Pt2AuTe6 (P-31m) | OFR2 | formation enthalpy -0.31 eV per atom
ordered ZnS0.125Se0.875 (P3m1) | PET-OMat-S (machine-learned potential) | cell volume per atom 23.2 Å³/atom
pentacene (C22H14) (P-1), at 0.5 GPa | HISS | calculated minimum direct band gap 1.262 eV [measured: C22H14 (P-1) at ambient pressure: optical gap = 1.84 eV (single crystal, 20 K, transmission EELS)]
RbNa2P (Pmmn) | PBEsol | cell volume per atom 29.3 Å³/atom
Pb2SnTiO6 (P4mm) | SevenNet-l3i5 (machine-learned potential) | bulk modulus B_0 98 GPa
Ti2SiMoC4 (C2/m) | PET-OMat-S (machine-learned potential) | formation enthalpy -0.21 eV per atom
Mn2Co4AlSi (R-3m) | PET-OMat-S (machine-learned potential) | lowest Γ-point phonon frequency excluding acoustic modes (imaginary reported as negative) 153.8 cm⁻¹
GdLa2O4Cl (P4/mmm) | PBEsol | formation enthalpy -3.31 eV per atom
ScAlSi2 (P-3m1) | PBEsol | lowest Γ-point phonon frequency excluding acoustic modes (imaginary reported as negative) 114.5 cm⁻¹
KIn6 (Pm-3m) | PET-OMAD-S (machine-learned potential) (remark: without LO-TO splitting) | ω_max(Γ) 243 cm⁻¹
TiNbCd8 (P4/m) | PBEsol | formation enthalpy 0.21 eV per atom
Fe2Ir3 (C2/m), parallel spin alignment | HSEsol | net magnetization 1.45 μB/atom